fcc nickel, ε_biax = -1.5% in the (001) plane
functional: GGA-PBE
volume per atom: 11 Å3/atom
experimental value: unstrained Ni (Fm-3m): volume = 10.94 Å³/atom (293 K, diffraction)

orthorhombic zirconium monosilicide (Cmmm)
functional: WC
volume per atom: 18 Å3/atom
experimental value: ZrSi (Cmcm): volume = 17.49 Å³/atom (diffraction)

orthorhombic PbSi2C3 (Imm2)
functional: PBEsol+D3(BJ)
volume per atom: 12 Å3/atom

trigonal Ga2S2Se (P-3m1), under 0.5 GPa
functional: rVV10
volume per atom: 23 Å3/atom